Formula	Space group	System	Functional	Remark	Result	lab value
La2CdSi	Fm-3m	-	r2SCAN+D3(BJ)	-	density of states N(E) averaged over approximately EF ± 0.2 eV 0.625 states/eV per atom; mean carrier speed at the Fermi energy 3.873 10⁵ m/s	-
WNi3	Pm-3n	-	WC	-	density of states N(E) averaged over approximately EF ± 0.2 eV 0.250 states/eV per atom	-
La4Mg3Ga	R-3m	at 1 GPa	vdW-DF2	-	density of states N(E) averaged over approximately EF ± 0.2 eV 1.075 states/eV per atom	-
ordered Ta0.5Nb0.5Sb	Pmm2	-	DFT (r2SCAN)	-	density of states N(E) averaged over approximately EF ± 0.2 eV 0.231 states/eV per atom	-
IrGe2	Pnnm	-	DFT (r2SCAN)	-	density of states N(E) averaged over approximately EF ± 0.2 eV 0.367 states/eV per atom	-
ErSeF	P4/nmm	on the lattice of ErSF	hybrid DFT (HSE06)	-	density of states N(E) averaged over approximately EF ± 0.2 eV 1.116 states/eV per atom; spin polarization near EF -91.64 %; largest atomic spin magnetic moment 2.781 Bohr magnetons	-
RhNiCuGa	F-43m	-	vdW-DF3-opt2	-	density of states N(E) averaged over approximately EF ± 0.2 eV 0.342 states/eV per atom; mean carrier speed at the Fermi energy 5.123 10⁵ m/s	-
B19 TiAu	Pmma	-3% biaxial strain in the (100) plane	hybrid DFT (HSE06)	-	density of states N(E) averaged over approximately EF ± 0.2 eV 0.505 states/eV per atom; spin polarization near EF -12.63 %; largest atomic spin magnetic moment 1.090 Bohr magnetons; strain energy per atom 31.37 meV atom⁻¹; average in-plane stress (σxx + σyy)/2 (tensile > 0) -10.59 GPa	unstrained TiAu (orthorhombic Pmma): ordered moment 0.15 μB (for Ti, neutron diffraction)
ZrTiVSi6	Cm	-	N12	-	density of states N(E) averaged over approximately EF ± 0.2 eV 0.587 states/eV per atom	-
BaSrZn2SiGe	P3m1	-	DFT (PBEsol)	-	density of states N(E) averaged over approximately EF ± 0.2 eV 0.271 states/eV per atom; modulus of rigidity (Hill average) 36.14 GPa; Young's modulus (Voigt–Reuss–Hill average) 87.60 GPa; second-order elastic constant C11 115.1 GPa; second-order elastic constant C12 24.09 GPa; second-order elastic constant C13 29.61 GPa	-
Zr2O	Pnnm	-	hybrid DFT (HSE06)	-	density of states N(E) averaged over approximately EF ± 0.2 eV 0.280 states/eV per atom	-
Sc2SiTe	R-3m	+2% biaxial strain in the (10-10) plane, other dimensions held	DFT (r2SCAN)	-	density of states N(E) averaged over approximately EF ± 0.2 eV 0.151 states/eV per atom; mean carrier speed at the Fermi energy 5.279 10⁵ m/s; strain energy per atom 9.381 meV atom⁻¹; average in-plane stress (σxx + σyy)/2 (tensile > 0) 3.133 GPa	-
In4HgSeTe2	P2/m	at 2 GPa	DFT (LDA)	-	density of states N(E) averaged over approximately EF ± 0.2 eV 0.397 states/eV per atom	-
TiRh2In	Fm-3m	on the lattice of MgRh2In	DFT (r2SCAN)	-	density of states N(E) averaged over approximately EF ± 0.2 eV 0.862 states/eV per atom; mean carrier speed at the Fermi energy 2.700 10⁵ m/s	-
CSi3	R3m	-	DFT (r2SCAN)	-	density of states N(E) averaged over approximately EF ± 0.2 eV 0.133 states/eV per atom	-
PtSi4C4Sn	P3m1	+1.5% biaxial strain in the (11-20) plane	hybrid DFT (HSE06)	-	density of states N(E) averaged over approximately EF ± 0.2 eV 0.130 states/eV per atom; strain energy per atom 7.082 meV atom⁻¹; average in-plane stress (σxx + σyy)/2 (tensile > 0) 5.754 GPa	-
MgAu2Al	Fm-3m	-	N12	-	density of states N(E) averaged over approximately EF ± 0.2 eV 0.264 states/eV per atom; mean carrier speed at the Fermi energy 12.83 10⁵ m/s	-
W2TaNbC4	Pmmm	on the lattice of Ti2TaNbC4	DFT (PBEsol)	-	density of states N(E) averaged over approximately EF ± 0.2 eV 0.401 states/eV per atom	-
HfTiVN3	P3m1	-	PBEsol+SOC	-	density of states N(E) averaged over approximately EF ± 0.2 eV 0.505 states/eV per atom	-
TiSe	P6_3/mmc	-	HISS	-	density of states N(E) averaged over approximately EF ± 0.2 eV 0.339 states/eV per atom; mean carrier speed at the Fermi energy 2.896 10⁵ m/s	-
MgZn4	I4/m	-	DFT (PBEsol)	-	density of states N(E) averaged over approximately EF ± 0.2 eV 0.314 states/eV per atom; unscreened plasma energy averaged over polarisation directions 9.503 eV; ħω_p,ab 9.703 eV; Drude plasma energy ħω_p along the c axis 9.089 eV; orientationally averaged ρλ figure of merit 7.218 10⁻¹⁶ Ω m²; basal-plane ρλ 6.967 10⁻¹⁶ Ω m²	-
SnZr3CGe3	P3m1	-	hybrid DFT (HSE06)	-	density of states N(E) averaged over approximately EF ± 0.2 eV 0.401 states/eV per atom	-
In3S2	R-3m	-	DFT (r2SCAN)	-	density of states N(E) averaged over approximately EF ± 0.2 eV 0.158 states/eV per atom	-
InAuSn	F-43m	-	OFR2	-	density of states N(E) averaged over approximately EF ± 0.2 eV 0.335 states/eV per atom; mean carrier speed at the Fermi energy 10.71 10⁵ m/s	-
Sr2MnO3	Immm	-	r2SCAN+rVV10	-	density of states N(E) averaged over approximately EF ± 0.2 eV 0.108 states/eV per atom; spin polarization near EF 8.35 %; largest atomic spin magnetic moment 3.170 Bohr magnetons	-
CaAg5	F-43m	-	PBEsol+D3	-	density of states N(E) averaged over approximately EF ± 0.2 eV 0.449 states/eV per atom	-
Cu6BSn2	Fm-3m	-	GAM	doubtful	density of states N(E) averaged over approximately EF ± 0.2 eV 0.349 states/eV per atom	-
Cu2In	Cmcm	at 8 GPa	hybrid DFT (HSE06)	-	density of states N(E) averaged over approximately EF ± 0.2 eV 0.180 states/eV per atom	-
TiNb2Mo5	I4/mmm	-	LDA (VWN)	-	density of states N(E) averaged over approximately EF ± 0.2 eV 0.760 states/eV per atom	-
Sr2ZnCd3Ge2Si2	C2	-	hybrid DFT (HSE06)	-	density of states N(E) averaged over approximately EF ± 0.2 eV 0.184 states/eV per atom	-
delta-Pd2Al3	-	+2% biaxial strain in the (11-20) plane	WC	-	density of states N(E) averaged over approximately EF ± 0.2 eV 0.241 states/eV per atom	-
Ag3AuInSn	P3m1	on the lattice of Pd3AuInSn	DFT (r2SCAN)	-	density of states N(E) averaged over approximately EF ± 0.2 eV 0.287 states/eV per atom; unscreened plasma energy averaged over polarisation directions 7.229 eV; ħω_p,ab 7.405 eV; Drude plasma energy ħω_p along the c axis 6.864 eV; orientationally averaged ρλ figure of merit 11.22 10⁻¹⁶ Ω m²; basal-plane ρλ 10.86 10⁻¹⁶ Ω m²	-